At the r2SCAN meta-GGA level, SrCaAl2Si2O8F2 (space group C2) shows a lattice constant a of 6.510 Å, a lattice constant b of 8.598 Å, a lattice constant c of 6.965 Å, a density of 3.780 g/cm³, a mean distance to the nearest neighbour of 1.774 Å and a β of the conventional cell of 114.5 °.
Experimentally, unstrained MgBi2O6 (P42/mnm) has a = 4.826, c = 9.719 Å (powder). At the r2SCAN meta-GGA level, trirutile-type MgBi2O6 (+1% uniaxial deformation along [001]) shows a lattice constant a of 4.826 Å, a lattice constant c of 9.859 Å, a density of 7.785 g/cm³, a mean distance to the nearest neighbour of 2.090 Å, a shortest distance from Mg to its first shell of neighbours of 2.072 Å and a longest distance from Mg to its first shell of neighbours of 2.098 Å.